{"formula": "Ge2SSe", "sg": "P21/m", "case": "2D sheet, 2L", "xc": "rev-vdW-DF2", "IP [eV]": 4.8, "observed": "Ge2SSe (alloy, Pnma): ionisation energy = 5.6 eV (XPS)"}
{"formula": "BaBiCa2N", "sg": "P4/mmm", "xc": "PET-OMAD-S (machine-learned potential)", "compression modulus [GPa]": 46}
{"formula": "mohite (dicopper tin trisulfide)", "case": "(010) face, 11.4 Å thin film", "xc": "DFT (PBEsol)", "IP [eV]": 5.0, "observed": "Cu2SnS3 (Cc): ionisation energy = 5.18 eV (powder, photoemission yield spectroscopy)"}
{"formula": "δ-titanium nitride", "xc": "DFT-LDA", "N(E) within ~0.4 eV of E_F [states/eV per atom]": 0.429}
{"formula": "B2NP", "sg": "Cm", "xc": "GFN1-xTB (tight binding)", "m_h* (harmonic average over directions) [mₑ]": 0.619, "shear modulus (VRH average) [GPa]": 203.6, "Young's modulus (Voigt–Reuss–Hill average) [GPa]": 476.2, "highest Γ-point phonon frequency of the simulation cell [cm^-1]": 981.6, "alloy formation enthalpy from the P63mc parent compounds BN and BP [meV/atom]": 327.5, "Poisson's ratio from the Hill-averaged bulk and shear moduli": 0.169}
{"formula": "CoCu3", "sg": "R-3m", "case": "(11-20) face, 7.5 Å thin film", "xc": "DFT (PBEsol)", "average distance from each atom to its closest neighbor [angstrom]": 2.405, "extent of the slab's atomic coordinates along the surface normal [angstrom]": 6.172, "min. internuclear distance [angstrom]": 2.281}
{"formula": "GeSb2SeTe3", "sg": "R3m", "xc": "rev-vdW-DF2", "volume [Å³/atom]": 30}
{"formula": "Lu2Si2O7", "sg": "C2/m", "case": "(110) surface, 10.6 Å film", "xc": "DFT (PBEsol)", "average distance from each atom to its closest neighbor [angstrom]": 1.737, "extent of the slab's atomic coordinates along the surface normal [angstrom]": 9.575, "min. internuclear distance [angstrom]": 1.628}
{"formula": "Al2InN5Sc2", "sg": "R3m", "case": "Pb replacing In, 1/4 substitution", "xc": "DFT (PBE)", "remark": "doubtful: it includes the strain energy of another functional's geometry", "substitution energy E_sub [eV]": 2.8}
{"formula": "LuSbZr", "sg": "I4/mmm", "case": "(100) face, 6.4 Å thin film", "xc": "DFT (r2SCAN)", "calculated band gap E_g [eV]": 0.0}
{"formula": "fluorite-type CoSi2", "sg": "Fm-3m", "case": "(111) surface, 15.5 Å film", "xc": "PET-OMat-S (machine-learned potential)", "specific surface energy [J/m2]": 1.3}
{"formula": "CdMg4O7Zn2", "sg": "C2/m", "xc": "r²SCAN+rVV10", "m_h* (harmonic average over directions) [mₑ]": 1.234, "alloy formation enthalpy from the C2/m parent compounds Mg4Zn3O7 and Mg4Cd3O7 [meV/atom]": 20.64}